First-principles data

AgCuS2Tl2 (space group P-4m2, no. 115) / r2SCAN+rVV10 / density 8.150 g/cc / average nearest-neighbour interatomic distance 2.731 angstrom / mean nearest-neighbour (NN) distance of copper for a coordination number of 4 2.547 angstrom / mean nearest-neighbour (NN) distance of silver for a coordination number of 4 2.547 angstrom
SnIn2Se2Te2 (space group R3m) / rVV10 / density 6.062 g/cc / average nearest-neighbour interatomic distance 2.893 angstrom / a-axis lattice constant 4.233 angstrom / unit-cell parameter c 40.33 angstrom / average In-site bond length (first coordination sphere) 2.903 angstrom
Ag3Al2GaSe6 (space group C2) / r2SCAN / density 5.168 g/cc / average nearest-neighbour interatomic distance 2.474 angstrom / a-axis lattice constant 13.86 angstrom / b lattice parameter 5.576 angstrom / unit-cell parameter c 8.449 angstrom / lattice parameter β (conventional cell) 115.0 degrees
Sb4SiSnZn2 (space group I-4, no. 82) / HSE06 / density 5.359 g/cc / average nearest-neighbour interatomic distance 2.640 angstrom / a-axis lattice constant 6.201 angstrom / unit-cell parameter c 12.32 angstrom / mean nearest-neighbour (NN) distance of antimony for a coordination number of 4 2.682 angstrom
BeBrCl3Cu2 (space group Cm, no. 8) / r2SCAN / density 3.640 g/cc / average nearest-neighbour interatomic distance 2.137 angstrom / a-axis lattice constant 7.649 angstrom / b lattice parameter 7.792 angstrom / unit-cell parameter c 6.171 angstrom / lattice parameter β (conventional cell) 126.9 degrees
AgHg2InS4 (space group I-42m, no. 121) / r2SCAN / density 6.166 g/cc / average nearest-neighbour interatomic distance 2.513 angstrom / a-axis lattice constant 5.910 angstrom / unit-cell parameter c 11.60 angstrom / average distance from the Hg site to its 4 nearest neighbors 2.570 angstrom
RuTeTi (space group F-43m, no. 216) / r2SCAN / density 8.070 g/cc / average nearest-neighbour interatomic distance 2.644 angstrom / a-axis lattice constant 6.106 angstrom / average distance from the Ru site to its 8 nearest neighbors 2.644 angstrom
AlGa3N2P2 (space group I4/mmm, no. 139) / r2SCAN / density 5.174 g/cc / average nearest-neighbour interatomic distance 2.337 angstrom / a-axis lattice constant 4.674 angstrom / unit-cell parameter c 9.582 angstrom / mean nearest-neighbour (NN) distance of gallium for a coordination number of 6 2.358 angstrom / mean nearest-neighbour (NN) distance of aluminum for a coordination number of 6 2.352 angstrom
BaAu2 (space group P6/mmm) / PBEsol / density 10.80 g/cc / average nearest-neighbour interatomic distance 2.985 angstrom / a-axis lattice constant 4.771 angstrom / unit-cell parameter c 4.144 angstrom / average distance from the Au site to its 3 nearest neighbors 2.755 angstrom; vs experiment: a = 4.804, c = 4.119 Å
BaCaN2Pt2 (space group P-4m2, no. 115) / r2SCAN / density 8.761 g/cc / average nearest-neighbour interatomic distance 2.182 angstrom / a-axis lattice constant 3.824 angstrom / unit-cell parameter c 7.720 angstrom / average distance from the Pt site to its 2 nearest neighbors 1.912 angstrom
Ag3Al3Pd (space group I4mm, no. 107) / r2SCAN / density 7.638 g/cc / average nearest-neighbour interatomic distance 2.658 angstrom / a-axis lattice constant 3.316 angstrom / unit-cell parameter c 20.21 angstrom / mean nearest-neighbour (NN) distance of silver for a coordination number of 12 2.902 angstrom / mean nearest-neighbour (NN) distance of palladium for a coordination number of 12 2.843 angstrom
CsRbTe (space group F-43m, no. 216) / r2SCAN / density 3.399 g/cc / average nearest-neighbour interatomic distance 3.801 angstrom / a-axis lattice constant 8.777 angstrom / d_min(Rb–any atom) 3.801 angstrom
ClHfN (space group Pmmn, no. 59) / r2SCAN+D3(BJ) / density 6.629 g/cc / average nearest-neighbour interatomic distance 2.269 angstrom / a-axis lattice constant 3.471 angstrom / b lattice parameter 4.105 angstrom / average distance from the Hf site to its 4 nearest neighbors 2.118 angstrom
Cs2Rb2OI2 (space group I4/mmm) / r2SCAN / density 3.852 g/cc / average nearest-neighbour interatomic distance 3.091 angstrom / a-axis lattice constant 5.679 angstrom / unit-cell parameter c 18.89 angstrom / mean nearest-neighbour (NN) distance of iodine for a coordination number of 9 3.945 angstrom
CdO8Sn3Zn (space group Cm, no. 8) / r2SCAN / density 6.490 g/cc / average nearest-neighbour interatomic distance 2.049 angstrom / a-axis lattice constant 10.27 angstrom / b lattice parameter 6.234 angstrom / unit-cell parameter c 5.412 angstrom / lattice parameter β (conventional cell) 102.0 degrees
TaSb2 (space group Immm) / r2SCAN / density 9.602 g/cc / average nearest-neighbour interatomic distance 2.819 angstrom / a-axis lattice constant 5.260 angstrom / b lattice parameter 5.808 angstrom / unit-cell parameter c 9.612 angstrom / average distance from the Ta site to its 8 nearest neighbors 3.014 angstrom